| Compound | Symmetry | System | Theory | Remark | Result | experiment |
|---|---|---|---|---|---|---|
| Ni3AuSn2 | P-3m1 | - | AM05 | - | E_f -0.20 eV/atom | - |
| Sn2AsS | R-3m | -3.6% [11-20] uniaxial strain, lateral dimensions fixed | r2SCAN | - | density of states within about 0.2 eV of the Fermi energy 0.432 states/eV per atom; Fermi velocity averaged over the Fermi surface 7.486 10⁵ m/s; σ (uniaxial, tension positive) -3.709 GPa | - |
| anti-rutile Ti2N | - | - | PBEsol | - | lowest zone-center optical phonon frequency (negative if imaginary) 77.15 1/cm | - |
| Hf2VSi2Ge | Cmmm | same cell size and shape as Ti2VSi2Ge | r2SCAN | - | lowest zone-center optical phonon frequency (negative if imaginary) 53.60 1/cm | - |
| MgZn3O4 | P-4m2 | - | RPA@r²SCAN | - | E_f -2.02 eV/atom | - |
| CdGeAs2 | I-42d | same cell size and shape as ZnGeAs2 | GW (G₀W₀@r²SCAN) | - | calculated bandgap 1.36 eV | unstrained CdGeAs2 (I-42d): band gap 0.53 eV (0 K) |
| cubic TiC | - | under uniaxial strain of +2% in the [111] direction | LDA | without LO-TO splitting | top zone-centre optical mode 560 1/cm | - |
| SrPbSb2O4Cl2 | Amm2 | - | HISS+SOC | - | isotropic aggregate VS 2.196 km/s; Debye temperature from elastic wave velocities 274.8 K | - |
| Cs2Ag2TiS4 | C222 | - | HSE06 | - | V/N 28.9 Å3/atom | Cs2Ag2TiS4 (P42/mcm): volume 27.35 Å³/atom (153 K, diffraction) |
| ZnN | F-43m | - | PBEsol | - | density of states within about 0.4 eV of the Fermi energy 0.707 states/eV per atom | - |
| SnGeIn2S5 | R3m | - | rVV10 | - | E_f -0.56 eV/atom | - |
| RuGe2 | C2/m | under uniaxial strain of -0.5% in the [100] direction | HSE06 | - | strain-induced change in total energy 0.410 meV per atom; σ (uniaxial, tension positive) -1.694 GPa | - |
| InGaAs2 | P4/nmm | - | OFR2 | doubtful: it includes the strain energy of another functional's geometry | E_f -0.03 eV/atom | - |
| LiHSe | Cc | under uniaxial strain of +1.6% in the [001] direction | PBEsol | - | lowest zone-center optical phonon frequency (negative if imaginary) 72.99 1/cm | - |
| YPdGa2Al4 | P4/mmm | - | MACE-MPA-0 (machine-learned potential) | - | G_Hill 41.26 GPa; E_VRH 107.7 GPa; elastic stiffness constant C11 137.0 GPa; elastic stiffness constant C12 61.52 GPa; elastic stiffness constant C13 74.35 GPa; elastic stiffness constant C33 137.2 GPa | - |
| zinc-blende MgSe | F-43m | +1.5% biaxial strain in the (001) plane | LDA | - | calculated min. direct gap 2.456 eV | unstrained MgSe (zinc blende, F-43m): band gap 4.05 eV (300 K) |